{"formula": "FeSi-type AlPt", "case": "+2.25% [110]/[001] shear strain", "xc": "HSE06", "remark": "without LO-TO splitting", "highest zone-center phonon frequency [cm-1]": 352}
{"formula": "Ga5N3O3", "sg": "No. 25", "xc": "PBEsol", "elastic Debye temperature [K]": 427.4}
{"formula": "Pt2SSe2Te", "sg": "No. 156", "xc": "r2SCAN+rVV10", "volume [Å³/atom]": 22.4}
{"formula": "InAu2Zr", "sg": "No. 47", "xc": "r2SCAN+SOC", "density of states within about 0.2 eV of the Fermi level [states/eV per atom]": 0.543}
{"formula": "chalcopyrite magnesium silicon arsenide", "sg": "No. 122", "xc": "HSE06", "calculated band gap [eV]": 1.81, "experiment": "band gap = 1.83 eV"}
{"formula": "Al5NbTi2", "sg": "No. 47", "xc": "r2SCAN", "lattice constant a [Å]": 3.873, "lattice constant b [Å]": 4.040, "lattice constant c [Å]": 8.160, "density [g/cm³]": 4.208, "mean distance to the nearest neighbour [Å]": 2.757}
{"formula": "AlLu", "sg": "No. 221", "xc": "r2SCAN", "lattice constant a [Å]": 3.493, "density [g/cm³]": 7.872, "mean distance to the nearest neighbour [Å]": 3.025, "shortest distance from Al to its first shell of neighbours [Å]": 3.025, "longest distance from Al to its first shell of neighbours [Å]": 3.025}
{"formula": "Ga3PSb2", "sg": "P3m1", "xc": "r2SCAN", "lowest optical phonon at the zone centre (negative if imaginary) [cm⁻¹]": 32.62}
{"formula": "Y3MgO", "sg": "No. 221", "xc": "SCAN+rVV10", "formation energy [eV/atom]": -1.37}
{"formula": "strontium zinc oxide", "sg": "No. 166", "case": "at a pressure of 12 GPa", "xc": "HSE06", "lowest optical phonon at the zone centre (negative if imaginary) [cm⁻¹]": 107.3}
{"formula": "AlPdCaSi2", "sg": "No. 119", "xc": "PBEsol", "bulk modulus [GPa]": 102}
{"formula": "MnK2Cl4Br2", "sg": "No. 139", "case": "+2.4% equibiaxial strain in (001)", "xc": "EV93", "net magnetic moment [μB/atom]": 0.33}
{"formula": "PdCuAs", "sg": "No. 216", "xc": "PBEsol", "remark": "without LO-TO splitting", "highest zone-center phonon frequency [cm-1]": 208}
{"formula": "TaTlK2Se4", "sg": "No. 121", "case": "-2.4% equibiaxial strain in (001)", "xc": "PBEsol", "energy relative to the unstrained cell [meV/atom]": 4.871, "mean in-plane stress, positive in tension [GPa]": -1.115}
{"formula": "RhCaSiN", "sg": "No. 129", "xc": "HSE06", "calculated band gap [eV]": 0.00}
{"formula": "P2Te2O7", "sg": "C2/m", "xc": "PBEsol", "lowest optical phonon at the zone centre (negative if imaginary) [cm⁻¹]": -255.8, "mean electronic relative permittivity": 5.100, "long-wavelength refractive index (mean over directions)": 2.258}
{"formula": "In2YCsBr6", "sg": "No. 146", "xc": "HISS", "hole mass (harmonic mean over directions) [m_e]": 1.019, "shear modulus (Hill average) [GPa]": 1.85, "Young's modulus (Hill average) [GPa]": 5.28, "elastic constant C11 [GPa]": 16.28, "elastic constant C12 [GPa]": 14.42, "elastic constant C13 [GPa]": 9.00}
{"formula": "AlRh2Mg", "sg": "No. 123", "xc": "r2SCAN+rVV10", "volume [Å³/atom]": 13.8}
{"formula": "CsZnP", "sg": "P63/mmc", "xc": "LDA", "lowest optical phonon at the zone centre (negative if imaginary) [cm⁻¹]": 43.50}
{"formula": "TiO2(B)", "sg": "C2/m", "xc": "HISS", "calculated band gap [eV]": 5.14, "experiment": "band gap = 3.0 eV (TiO2 (B), n-type)"}
{"formula": "Co2NbZr2", "sg": "No. 71", "case": "+1.2% equibiaxial strain in (001)", "xc": "r2SCAN", "longest distance from Co to its first shell of neighbours [Å]": 2.514, "strain normal to the (001) plane [%]": -1.156}
{"formula": "half-Heusler LiZnAs", "sg": "F-43m", "case": "+1% uniaxial strain along [110]", "xc": "M11", "calculated band gap [eV]": 5.59, "experiment": "unstrained LiZnAs (F-43m): band gap = 1.51 eV"}
{"formula": "NbLi3Te4", "sg": "No. 215", "xc": "HSE06", "calculated band gap [eV]": 2.17}
{"formula": "Au2Ba5O8", "sg": "No. 139", "xc": "HSE06", "calculated band gap [eV]": 2.87}